Calculated properties

| formula | space group | system | experiment | method | calculated Eg [eV] |
|---|---|---|---|---|---|
| Mg2LaSbO6 | R3 | - | - | PBEsol | 3.0 |
| Ta4VW | Pmma | - | - | GAM | 0.0 |
| O | Cmcm | - | - | DSH | 3.0 |
| Bi3La4Te | P2/c | (100)-plane biaxial strain: +1%, cell clamped out of plane | - | HISS | 0.0 |
| BeHg3Te5Zn | Pm | (001)-plane biaxial strain: -3%, cell clamped out of plane | - | r2SCAN | 0.4 |
| Cu3Pt5 | P4/mmm | - | - | r2SCAN | 0.0 |
| Sr2ScTaO6 | P4/mmm | +1.5% uniaxial strain along [001] | - | PBE0 | 3.4 |
| Cu2GeS3 | Imm2 | at 2.5 GPa | Cu2GeS3 (Cc) at ambient pressure: band gap 1.65 eV (powder, 295 K, quantum-efficiency edge) | r2SCAN-L | 0.0 |
| ilmenite CdSnO3 | R-3 | - | band gap 3.07 eV (ilmenite) | r2SCAN | 1.8 |
| AuNiZr2 | Pmc2_1 | - | - | HSE06 | 0.0 |
| La2Ag3AlSn4 | P-4m2 | - | - | HSE06 | 0.0 |
| CsInMo2O8 | P-3m1 | ε_[11-20] = +2.4%, uniaxial | - | SCAN0 | 6.8 |
| PbSiO4 | F-43m | on the lattice of SnSiO4 | - | SCAN | 2.6 |
| B2Os3Y | P6/mmm | - | B2Os3Y (orthorhombic): band gap 0 eV (a metal, no gap) | HSE06 | 0.0 |
| Ga3Al4P6As | R3m | +1.2% biaxial strain in the (0001) plane | - | evGW0@PBEsol | 1.8 |
| Ba3Sr3Pb2SbGe3 | C2 | +2% biaxial strain in the (010) plane | - | r2SCAN+SOC | 0.0 |